DFT results

Mg₃Zn₃S₄Se₂ [Cm, #8], Al_Zn defect (site 1 of 3), x_Al = 16.7% by HSE06 => calculated highest occupied to lowest unoccupied eigenvalue gap 0.000 eV
HfSiC₂ [Pmc2₁, #26] by OFR2 (remark: doubtful: it includes the strain energy of another functional's geometry) => formation energy from the elements -0.24 eV/atom
MoPt₂Si₃ [Pmc2₁, #26], Sn_Si defect (next to 1 Mo, 5 Pt and 2 Si), substitution level 1/12 by PBEsol => D(E) averaged from about 0.4 eV below to about 0.4 eV above E_F 0.214 states/eV per atom
Y2AgSn [P4/mmm] by HSE06 => D(E) averaged from about 0.4 eV below to about 0.4 eV above E_F 0.607 states/eV per atom
B1 UAs by r²SCAN (remark: doubtful) => volume per atom 26.2 Å^3/atom [measured: volume = 23.96 Å³/atom (diffraction)]
MgPd₅Ag₄ (110) surface [P4/mmm, #123], 8.9 Å thick film by HSE06 (remark: doubtful: it includes the strain energy of another functional's geometry) => E_surf 1.07 J m⁻²
Pt3Cu [P4/mmm], (110) surface, 5.8 Å film by vdW-DF2 (remark: doubtful: it includes the strain energy of another functional's geometry) => E_surf 1.21 J m⁻²
ordered Ge₀.₈₁₂₅Si₀.₁₈₇₅ [Cm, #8], Mn_Si defect (site 2 of 3), substitution level 1/12 by PBEsol (remark: doubtful) => energy of substitution 1.77 eV